{"formula": "rock-salt CsCl", "sg": "Fm-3m", "xc": "PBEsol", "K0 [GPa]": 15, "expt.": "CsCl (Pm-3m): bulk modulus 18.2 GPa (295 K, average of room-temperature measurements in Landolt-Börnstein)"}
{"formula": "CdSnS2", "sg": "P-6m2", "xc": "PBEsol", "K0 [GPa]": 54}
{"formula": "ScGaN2", "sg": "R-3m", "xc": "PBEsol", "K0 [GPa]": 219}
{"formula": "Ti2CuGa", "sg": "P4/mmm", "xc": "PET-OMAD-S (machine-learned potential)", "K0 [GPa]": 118}
{"formula": "zinc-blende GaP", "sg": "F-43m", "case": "+0.75% biaxial strain in the (001) plane", "xc": "PBEsol", "K0 [GPa]": 82, "expt.": "unstrained GaP (F-43m): bulk modulus 89.3 GPa"}
{"formula": "AlBN2", "sg": "P3m1", "case": "biaxially strained by +1.2% in the (10-10) plane", "xc": "PBEsol", "K0 [GPa]": 235}
{"formula": "TiVC2", "sg": "P-4m2", "xc": "PET-MAD-S 1.6 (machine-learned potential)", "K0 [GPa]": 199}
{"formula": "TiTaNbC3", "sg": "I4mm", "xc": "PBEsol", "K0 [GPa]": 311}
{"formula": "HfNiGe", "sg": "F-43m", "xc": "PET-OMat-S (machine-learned potential)", "K0 [GPa]": 142}
{"formula": "Pd", "sg": "Fm-3m", "xc": "r2SCAN", "K0 [GPa]": 185, "expt.": "bulk modulus 195 GPa (fcc, 0 K)"}
{"formula": "Zr2NbB6", "sg": "R-3m", "xc": "PET-OMAD-S (machine-learned potential)", "K0 [GPa]": 223}
{"formula": "antifluorite dilithium sulfide", "sg": "Fm-3m", "xc": "PBEsol", "K0 [GPa]": 43, "expt.": "bulk modulus 52 GPa"}
{"formula": "zinc-blende BeS", "sg": "F-43m", "xc": "PBEsol", "K0 [GPa]": 97, "expt.": "bulk modulus 105 GPa"}
{"formula": "LaGeSi", "sg": "P6_3/mmc", "xc": "PET-OMAD-S (machine-learned potential)", "K0 [GPa]": 73}
{"formula": "half-Heusler LuPdSb", "sg": "F-43m", "xc": "PET-OMat-S (machine-learned potential)", "K0 [GPa]": 92}
{"formula": "CaRu2Ge2", "sg": "I4/mmm", "xc": "PBEsol", "K0 [GPa]": 117}
{"formula": "TaMoC2", "sg": "P-3m1", "xc": "PBEsol", "K0 [GPa]": 335}
{"formula": "CsCl-type MgSc", "xc": "PET-OMAD-S (machine-learned potential)", "K0 [GPa]": 47}
{"formula": "CaSi2Ge2", "sg": "P-3m1", "xc": "MACE-MPA-0 (machine-learned potential)", "K0 [GPa]": 56}
{"formula": "TiTaB2", "sg": "P4/mmm", "xc": "MACE-MPA-0 (machine-learned potential)", "K0 [GPa]": 237}
{"formula": "In3BP4", "sg": "P-43m", "xc": "PET-OMAD-S (machine-learned potential)", "K0 [GPa]": 80}
{"formula": "AlB2-type ZrB2", "sg": "P6/mmm", "xc": "PBEsol", "K0 [GPa]": 251, "expt.": "bulk modulus 218 GPa"}
{"formula": "copper", "xc": "PBE", "K0 [GPa]": 139, "expt.": "bulk modulus 140 GPa (293 K, soft)"}
{"formula": "SrAl4", "sg": "I4/mmm", "xc": "PBEsol", "K0 [GPa]": 58}
{"formula": "ZrTiC2", "sg": "P4/mmm", "xc": "PET-OMAD-S (machine-learned potential)", "K0 [GPa]": 223}
{"formula": "ZrHfN2", "sg": "R-3m", "xc": "PET-OMAD-S (machine-learned potential)", "K0 [GPa]": 253}
{"formula": "LaZn", "sg": "Pm-3m", "xc": "PBE", "K0 [GPa]": 47}
{"formula": "gallium monoarsenide", "xc": "PBEsol", "K0 [GPa]": 70, "expt.": "bulk modulus 75.5 GPa (300 K, adiabatic)"}
{"formula": "nordenskiöldine (CaB2SnO6)", "xc": "PET-OMAD-S (machine-learned potential)", "K0 [GPa]": 121}
{"formula": "Rb3LiI4", "sg": "Pm-3m", "xc": "PET-OMAD-S (machine-learned potential)", "K0 [GPa]": 12}
{"formula": "Cu2BrCl", "sg": "P-4m2", "xc": "PBEsol", "K0 [GPa]": 58}
{"formula": "caesium auride", "sg": "Pm-3m", "xc": "AM05", "K0 [GPa]": 14}